crystal & space group & system & method & average volume per atom [Å³ per atom] & measured \\
\hline
trigonal NiSb4Te7 & P-3m1 & pressure: 6 GPa & rev-vdW-DF2 & 27 & - \\
orthorhombic La2YSbAs & Pmc2_1 & - & PBEsol & 28 & - \\
monoclinic CaIn2SiO6 & Cc & pressure: 6 GPa & r2SCAN & 12 & - \\
Ca3V2O8 & C2/m & -2.25% uniaxial strain along [010] & r2SCAN & 13 & - \\
orthorhombic Pb3Si2C3 & Fmm2 & - & vdW-DF2 & 23 & - \\
C2H8ClNOGe & P-1 & at 4.5 GPa & HSE06+D3 & 9 & - \\
monoclinic TaW3C2N2 & Cm & - & r2SCAN & 10 & - \\
CaCdOS & P63mc & +1% uniaxial strain along [0001] & PET-MAD-S 1.6+D3(BJ) (machine-learned potential) & 19 & - \\
monoclinic CrBiS2 & C2/m & - & r2SCAN & 22 & - \\
monoclinic W2MoS4Te2 & Cm & -2% axial strain in the [010] direction & rev-vdW-DF2 & 20 & - \\
rhombohedral NiCo4Ge2 & R-3m & -1.5% equibiaxial strain in (0001) & PBEsol & 12 & - \\
tetragonal barium digermanide (BaGe2) & I4/mmm & - & MACE-MPA-0 (machine-learned potential) & 26 & BaGe2 (I41/amd): volume 27.93 Å³/atom (diffraction) \\
hexagonal LaNiAl & P-62m & +2.4% equibiaxial strain in (0001) & PBEsol & 20 & - \\
monoclinic LiY2RuO6 & C2/m & pressure: 10 GPa & r2SCAN & 11 & - \\
La3Au2 & R-3c & - & r2SCAN+SOC & 30 & - \\
monoclinic ordered CdS0.75Te0.125Se0.125 & Pm & - & Stillinger-Weber (force field) & 26 & - \\
tetragonal ordered In4.5Ga0.5Pb & P4/mmm & +1.5% equibiaxial strain in (010) & PET-OMat-S (machine-learned potential) & 28 & - \\
trigonal SrCuTeO6 & P-31c & +2.4% equibiaxial strain in (0001) & r2SCAN & 14 & - \\
tetragonal Au5Cu3 & I4mm & - & MACE-MPA-0 (machine-learned potential) & 16 & - \\
tetragonal CdSn4Te5 & I4/mmm & - & PET-MAD-S 1.6 (machine-learned potential) & 32 & - \\
orthorhombic Y2ScZn6Al6 & Fmmm & -1.2% axial strain in the [001] direction & r2SCAN & 18 & - \\
orthorhombic ordered In0.5Al0.5P0.25As0.75 & Cmmm & - & r2SCAN & 20 & - \\
Ga4TeSe3 & R3m & - & r2SCAN+D3(BJ) & 26 & - \\
orthorhombic Ga6AsP5 & C222 & - & r2SCAN & 21 & - \\